Computed values

Compound  Symmetry  Method  Remark  Calculated electronic band gap [eV]  lab value
Sr₂SbBr  R3̄m, #166  HSE06  -  1.61  -
Sc₅Pt₉Si₇ (scandium platinum silicide)  P6̄, #174  r2SCAN  -  0.00  -
Tl₂CdGeSe₄  I4̄2m, #121  r2SCAN+rVV10  -  0.92  band gap 1.52 eV (polycrystal, 300 K, optical absorption)
Cs2KLuCl6  Fm-3m  HSE06  -  6.67  -
Cr₃RhN (chromium rhodium nitride)  Pm3̄m, #221  r2SCAN  -  0.00  -
Na2TiF6  P321  r2SCAN+rVV10  -  5.54  -
MoPt2Si3  Pmc21  r2SCAN  -  0.00  -
α-CsPbI₃  -  HSE06  -  1.76  -
NaSbSe₂  R3̄m, #166  HSE06  -  1.15  NaSbSe2 (Fm-3m): band gap 1.3 eV (298 K, approximate)
LaAgCdP2  P3m1  HSE06  -  1.17  -
Tl₂HgSnSe₄ (thallium mercury tin selenide)  I4̄2m, #121  HSE06  -  1.13  band gap 1.26 eV
Cs2KLuI6  Fm-3m  r2SCAN+rVV10  -  3.92  -
K4BeBi2  R-3m  DD-RSH-CAM with spin-orbit coupling  -  1.14  -
Cs2LiYBr6  Fm-3m  HSE06  -  5.28  band gap 5.7 eV
ZrBeB (zirconium beryllium boride)  P6̄m2, #187  r2SCAN  -  0.00  -
KTlO₂ (potassium thallium oxide)  R3̄m, #166  HSE06  -  2.11  -
SmPtSi (samarium platinum silicide)  I4₁md, #109  r2SCAN  4f levels left out  0.00  -
Ba2BiBr  R-3m  HSE06  -  1.30  -
KSbS₂  C2/c, #15  HSE06  -  2.21  band gap 1.67 eV (polycrystal, 300 K, database entry flagged as not calculated)
chalcopyrite BeSnAs₂  -  HSE06  -  1.34  -
K₂CuTaSe₄ (potassium copper tantalum selenide)  Fddd, #70  an optimally tuned hybrid with spin-orbit coupling  -  3.55  -
KGaSi (potassium gallium silicide)  P6₃/mmc, #194  G0W0 with spin-orbit coupling  -  0.73  -
Ba₂LaNbO₆ (barium lanthanum niobium oxide)  C2/m, #12  r2SCAN  -  3.59  -
half-Heusler YPdSb  -  HSE06  -  0.44  -
KMgAs (potassium magnesium arsenide)  P6₃/mmc, #194  G0W0 with spin-orbit coupling  -  1.87  -
Mg3CdS4  P-43m  HSE06  -  3.77  -
Sr₂TaN₃ (strontium tantalum nitride)  C2/c, #15  DD-r2SCANH with spin-orbit coupling  -  4.06  -
half-Heusler LiMgSb  -  r2SCAN  -  1.53  -
cubic K₂SiF₆  Fm3̄m, #225  r2SCAN  -  8.60  optical gap 9.6 eV (powder, 7.3 K, exciton peak in synchrotron VUV luminescence excitation spectrum)
Sr₂YBiO₆ (strontium yttrium bismuth oxide)  Fm3̄m, #225  r2SCAN  -  3.08  -
cubic RbPbBr₃  Pm3̄m, #221  HSE06  -  2.12  -
double perovskite Ba2YBiO6  Fm-3m  HSE06  -  3.86  -